DFT results

At the DFT (PBEsol) level, Mg₃Tm (Pm3̄m) shows an atomic volume of 25 A^3/atom.
According to DFT (PBE), a Pb dopant on a Ge site (PbGe) in Si₄Ge₃C (P4̄3m) (site fraction 1/12) has a cell parameter a of 5.321 Å, a ⟨d⟩ from the doped site to its 4 NNs of 2.584 Å and a change in cell volume per atom of 2.165 %.
According to DFT-LDA, a neutral P vacancy (VP) (site 3 of 5) in In₄AlP₅ (Cm) (30-atom supercell) has a theoretical max. energy gap near E_F of 0.208 eV and a theoretical energy separation between the highest filled and lowest empty states of 0.000 eV. Experimentally, Al0.2In0.8P (P63mc) has a band gap of 1.8 eV (nanostructure, 300 K, broad cathodoluminescence peak assigned to the shell).
According to DFT (r2SCAN), the (110) surface of Cd₃Se₂Te (Cmc2₁) (film 8.7 angstroms in thickness) has a mean nearest-neighbour distance of 2.631 Å, a height difference between the highest and lowest nuclei in the film of 7.937 Å and a minimum interatomic distance of 2.553 Å.
According to DFT-LDA, a neutral In vacancy in YAg4In (F-43m) (24-atom cell) has an avg. 1NN radial relaxation around the defect (+ outward, − inward) of -0.031 Å and a maximum host-atom displacement Δr_max of 0.160 Å.
According to EAM (force field), the (111) surface of body-centered cubic Ta (film 22.0 angstroms in thickness) has a surface formation energy of 2.5 J m⁻². Measurements on Ta (Im-3m) find a mean surface energy of 2.5 J/m² (solid at melting point).
According to DFT (PBEsol), the (110) surface of Heusler TiAlRu₂ (Fm3̄m) (film 8.5 angstroms in thickness) has a density of states N(E) averaged over approximately E_F ± 0.2 eV of 0.698 states/eV per atom.
At the DFT (PBEsol) level, the (110) surface of zinc-blende GaP (film 9.6 angstroms in thickness) shows a mean nearest-neighbour distance of 2.338 Å, a height difference between the highest and lowest nuclei in the film of 8.104 Å and a minimum interatomic distance of 2.319 Å.
According to PBEsol0, a (112̄0)-cut slab of AlBN₂ (~8 Å slab cut parallel to the {110} planes of the cubic parent structure) has an ionization potential (IP) of 6.2 eV.
At the DFT (PBEsol) level, the (010) surface of Nb₂O₅ (Pmmn) (film 6.4 angstroms in thickness) shows an ionization potential (IP) of 5.8 eV. Experimentally, Nb2O5 (phase not stated) has an ionisation energy of 7.79 eV.
At the r2SCAN+D3(BJ) level, a sheet of 2H-WSSe (P63mc) (3 layers) shows a theoretical band gap of 0.4 eV. As measured, WSSe (P3m1) has an optical gap of 1.89 eV (film, 1 layer, 4 K, reflectance contrast and photoluminescence).
At the DFT-LDA level, TiNbC₂ (R3̄m) (remark: doubtful: it includes the strain energy of another functional's geometry) shows a ΔH_f of -0.8 eV atom⁻¹.
According to PET-MAD-S 1.6+D3(BJ) (machine-learned potential), the (100) surface of Al₄BSb₅ (Imm2) (film 6.3 angstroms in thickness) has a surface formation energy of 0.8 J m⁻².
According to PET-OMAD-S (machine-learned potential), MoB₂ (P6₃/mmc) has a shear modulus (VRH average) of 200.4 GPa, a Young's modulus E in the Hill approximation of 482.6 GPa, an elastic stiffness coefficient c11 of 480.4 GPa, an elastic stiffness coefficient c12 of 161.8 GPa, an elastic stiffness coefficient c13 of 104.5 GPa and an elastic stiffness coefficient c33 of 777.4 GPa. As measured, MoB2 (phase not stated) has a Young's modulus of 569 GPa.
At the PW91 level, rock-salt ZrN (Fm3̄m) shows a density of states N(E) averaged over approximately E_F ± 0.2 eV of 0.339 states/eV per atom and a ⟨v_F⟩ of 10.06 10⁵ m/s.
At the DFT (PBE) level, a neutral O vacancy (VO) (site 1 of 3) in WTi₃O₈ (Cmmm) (24-atom supercell) shows a net μ_spin per cell of 0.236 Bohr magnetons and a largest atomic spin magnetic moment of 0.057 Bohr magnetons.